First-principles data

| Compound | Symmetry | Case | Theory | Calculated band gap [eV] | experiment |
|---|---|---|---|---|---|
| petříčekite (copper diselenide) | - | (1 0 0) surface plane, t_film = 7.5 Å | PBE+D3(BJ) | 0.0 | bulk CuSe2 (Pa-3): band gap 0 eV (a metal, no gap) |
| magnesium metagermanate | C2/m, no. 12 | (0 0 1) surface plane, t_film = 11.5 Å | r²SCAN | 1.9 | bulk MgGeO3 (Pbca): optical gap 5.68 eV (polycrystal, 295 K, diffuse reflectance) |
| Cd2SO | P4/mmm, no. 123 | - | LDA | 0.0 | - |
| Ni-Sn compound Ni3Sn4 | C2/m, no. 12 | (1 1 0) surface plane, t_film = 7.7 Å | optB88-vdW | 0.0 | bulk Ni3Sn4 (C2/m): band gap 0 eV (metallic, no gap) |